[HSE06] BiNbO4 (bismuth niobate) in Cmc21, +2% strain applied along the [010] axis: calculated electronic band gap = 3.58 eV; vs experiment: unstrained BiNbO4 (phase not stated): band gap 3.5 eV
[PET-OMAD-S (machine-learned potential)] lead cadmium tin selenide PbCd2SnSe4 in Fmmm: bulk modulus K = 58 GPa
[PBEsol] Ca3SiO5 (tricalcium silicate) in I4/mcm (remark: doubtful): directionally averaged hole effective mass (harmonic mean) = 1.232 m_e
[r2SCAN] AuAl intermetallic in P213: calculated density = 11.24 g cm⁻³, avg. NN distance rNN = 2.606 Å, a-axis length = 5.096 Å, mean distance d_avg of the 13 nearest atoms from the Au site = 2.944 Å; vs experiment: AuAl (distorted MnP (B31) type, P21/m): density 11 g/cm³ (X-ray density, Guinier X-ray diffraction)
[PBEsol] CrBiO3 in Pm-3m (remark: not the ground state): calculated electronic band gap = 0.00 eV; vs experiment: CrBiO3 (monoclinic distorted perovskite, C2/c): band gap 1.4 eV (powder, soft X-ray emission and absorption)
[TASK] GeSe in I4/mmm (remark: doubtful): n at 589 nm = 5.892; vs experiment: GeSe (Pnma): refractive index 4.25 (at 589 nm)
[HLE16] fcc Rn: median optical excitation energy = 11.32 eV
[r2SCAN] IrCo2Pd2 in P4/n: DOS within ~0.4 eV of EF = 0.904 states/eV per atom, spin polarization near EF = -37.89 %, max. atomic spin moment ms = 2.116 μ_B
[PBE0] wurtzite indium(III) arsenide, +1% strain applied along the [0001] axis: calculated Eg (direct) = 1.030 eV, E_strained − E_unstrained = 0.334 meV atom⁻¹, uniaxial normal stress (compression negative) = 1.054 GPa; vs experiment: InAs (wurtzite, P63mc): band gap 0.48 eV (nanostructure, 10 K, polarized photocurrent spectroscopy)
[HSE06] Ag2HfSO6 in Fm-3m (remark: doubtful: two programs disagree under PBEsol): E_f = -1.30 eV atom⁻¹
[r2SCAN+D3(BJ)] ordered Na0.5Li0.5VSe1.5S0.5 in C2/m, biaxially strained by -1.5% in the (001) plane: calculated electronic band gap = 0.34 eV
[AM05] scandium gallium oxide Sc3GaO6 in R3: calculated Eg (direct) = 4.383 eV
[PET-OMat-S (machine-learned potential)] BeCdHg4Zn2Te8 in Cm: E_f = -0.26 eV atom⁻¹
[MACE-MPA-0 (machine-learned potential)] PbSnSb2O8 in C2/m: atomic volume = 14.6 Å^3/atom
[PBEsol] ordered CaSb1.5As0.5P in P1, lattice fixed to that of Ba2Sb3AsP2: calculated Eg (direct) = 0.235 eV
[HSE06] Nb3WFe2 intermetallic in P4/mmm, ferromagnetic configuration (remark: doubtful: it includes the strain energy of another functional's geometry): E_f = 0.08 eV atom⁻¹